First-principles data

[r2SCAN+rVV10] Ta2NbMo3 in R-3m: V/N = 17 Å³ per atom
[SOGGA] LiAg2BiSe4 in I-4: V/N = 26 Å³ per atom
[HSE06] BiCuInNi₃ in P6̄m2: V/N = 15 Å³ per atom
[PBEsol] wolframite-type manganese molybdate, -2.25% biaxial strain in the (001) plane: V/N = 11 Å³ per atom [lab value: unstrained MnMoO4 (C2/m): volume 14.23 Å³/atom (diffraction)]